Mo$_3$WTe$_8$ (space group Imm2), ε$_{biax}$ = +2% in the (010) plane, all other strains zero by rev-vdW-DF2 → hole effective mass (harmonic mean over directions) 1.314 m0, average in-plane stress (σ$_{xx}$ + σ$_{yy}$)/2 (tensile > 0) 2.898 GPa
K$_2$PtF$_4$ (space group I4/mmm) by GGA-PBEsol → V/N 18 Å^3/atom
KRbY2Cd2As4 (space group Cm), +3% biaxial strain in the (001) plane, other dimensions held by GGA-PBEsol → mean nearest-neighbor separation 2.905 Å, minimum distance from Rb to its nearest neighbors 3.374 Å, longest center-to-vertex distance in the Rb coordination polyhedron 4.364 Å
Nb2CO (space group R-3m), +2% uniaxial strain along [1-100] by GGA-PBEsol → density of electronic states g(E) within roughly 0.2 eV on either side of the Fermi level 0.305 states/eV per atom, mean magnitude of the group velocity on the Fermi surface 7.079 10⁵ m/s, strain energy 4.009 meV atom⁻¹, σ$_{uniaxial}$ (tensile > 0) 5.643 GPa
NbF$_5$ (space group I4/m) by PBE+D3(BJ) → calculated E$_g$ 4.5 eV
HfMn$_2$ (space group P6$_3$/mmc), (11-20) plane strained biaxially by +1% by LAK → density of electronic states g(E) within roughly 0.4 eV on either side of the Fermi level 1.091 states/eV per atom
Pb$_2$SnTiS$_6$ (space group Amm2) by LDA → effective mass of electrons 1.13 m0
CdSnS$_2$ (space group P4mm), at a pressure of 1 GPa by LDA → density of electronic states g(E) within roughly 0.2 eV on either side of the Fermi level 0.241 states/eV per atom, mean magnitude of the group velocity on the Fermi surface 4.604 10⁵ m/s
Ge$_3$Sn (space group P3m1) by r²SCAN (remark: without LO-TO splitting) → top zone-centre optical mode 271 cm⁻¹
WMoS$_4$, nanosheet, uniaxial strain of +6% in the sheet plane, transverse to the shortest primitive vector, no Poisson relaxation by GGA-PBEsol → mean nearest-neighbor separation 2.402 Å, thickness between the outermost atoms 3.060 Å, minimum distance from S to its nearest neighbors 2.400 Å, longest center-to-vertex distance in the S coordination polyhedron 2.454 Å
corundum V$_2$O$_3$, (0001) plane strained biaxially by +1.5% by GGA-PBE → magnetic moment 0.4 μB per atom
GeSiO$_4$ (space group P-3m1) by rigid-ion Morse (force field) → V/N 19 Å^3/atom
SnSi$_3$C$_4$ (space group P-43m), uniaxial strain ∥ [111]: -2.4% by r²SCAN → lowest zone-center optical phonon frequency (negative if imaginary) 228.5 cm⁻¹, mean electronic dielectric constant ε$_∞$ 7.310, mean long-wavelength refractive index 2.704
BaCaZr2O6 (space group Pmm2) by r²SCAN+rVV10 (remark: doubtful: it includes the strain energy of another functional's geometry) → ΔE$_f$ -3.6 eV atom⁻¹
LaBiAl$_2$O$_6$ (space group R32), at a pressure of 8 GPa by mBJ → calculated E$_g$ 3.8 eV
TlCuZrS$_3$ (space group Cmcm) by GGA-PBE → mass per unit volume 5.725 g cm⁻³, mean nearest-neighbor separation 2.511 Å, a-axis lattice constant 3.740 Å, lattice constant b 14.41 Å, c 9.805 Å, mean bond length between the Tl site and its 13 nearest neighbours 3.503 Å [experiment: a = 3.726, b = 13.987, c = 9.783 Å (single crystal, single-crystal X-ray diffraction, on the paper's own axes)]
TaVS$_5$ (space group Pm) by GGA-PBE → a-axis lattice constant 4.637 Å, lattice constant b 4.446 Å, c 7.626 Å, mass per unit volume 4.166 g cm⁻³, mean nearest-neighbor separation 2.330 Å, cell angle beta (conventional cell) 96.09 degrees
moissanite-6H (SiC) by r²SCAN → calculated min. direct gap 3.566 eV [experiment: SiC (3C, F-43m): smallest direct gap = 6.0 eV (298 K)]
TaNbCN (space group P3m1) by LDA → V/N 11 Å^3/atom
ZrMo$_2$O$_8$ (space group C2/c), (010) plane strained biaxially by -1.5% by GGA-PBE → calculated min. direct gap 2.975 eV
SnSeN2S (space group I-4m2), -1% uniaxial strain along [110] by PET-MAD-S 1.6 (machine-learned potential) → V/N 15 Å^3/atom
FeNiTi$_2$O$_6$ (space group R3) by GGA-PBE → ΔE$_f$ -2.2 eV atom⁻¹
Cd4SSeTe2 (space group Pm), at 2 GPa by GLLB-SC → effective mass of electrons 0.10 m0
m-HfO$_2$, (100) plane strained biaxially by -1.5% by optB86b-vdW (remark: doubtful) → hole effective mass (harmonic mean over directions) 2.362 m0
Co2Ni2GeSi3 (space group Pm) by GGA-PBEsol → density of electronic states g(E) within roughly 0.2 eV on either side of the Fermi level 0.344 states/eV per atom
WMoS$_3$Se (space group P3m1) by PBE+D3(BJ) → V/N 18 Å^3/atom
AgF6GaK2 (space group No. 225) by GGA-PBEsol → mass per unit volume 3.986 g cm⁻³, a-axis lattice constant 8.509 Å
Ti$_3$Ta$_2$Al$_{11}$ (space group P4mm) by PET-MAD-S 1.6 (machine-learned potential) → V/N 16 Å^3/atom
Ga$_2$AlAs$_3$ (space group Cm) by SCAN → calculated min. direct gap 1.010 eV
Rh3Cu (space group Pmmm), on the lattice of Pt3Cu by r²SCAN → density of electronic states g(E) within roughly 0.2 eV on either side of the Fermi level 1.464 states/eV per atom, mean magnitude of the group velocity on the Fermi surface 2.605 10⁵ m/s
Pb2SSe (space group P4mm) by rVV10 → V/N 29 Å^3/atom
baddeleyite-type NbNO (space group P2$_1$/c), ε$_{biax}$ = +3% in the (001) plane, all other strains zero by r²SCAN+rVV10 (remark: doubtful) → hole effective mass (harmonic mean over directions) 1.182 m0